Simulation summary

Experimentally, MgGeN2 (Pna21) has a band gap of 4.28 eV (film, optical transmittance). At the GGA-PBE level, MgGeN2 (magnesium germanium nitride) [R3m, no. 160] (remark: doubtful: the gap is so narrow that the bands may be crossed or inverted) shows a calculated electronic band gap of 0.10 eV.
Experimentally, CePd2Ga2 (P4/nmm) has a = 4.425, c = 9.845 Å (polycrystal, 295 K, powder XRD). According to GGA-PBEsol, CePd2Ga2 [P4/nmm] has a length of lattice vector a of 4.194 Å, a c-axis length of 10.45 Å, a crystallographic density D_x of 8.895 g/cc, a mean nearest-neighbour (NN) spacing of 2.623 Å, a shortest bond length from Pd to its first coordination sphere of 2.453 Å and a longest center-to-vertex distance in the Pd coordination polyhedron of 2.526 Å.
At the r²SCAN level, GeSi11 [P-4m2, no. 115] shows a calculated electronic band gap of 0.72 eV.
According to r²SCAN, CdHF [F-43m] has a calculated electronic band gap of 2.72 eV.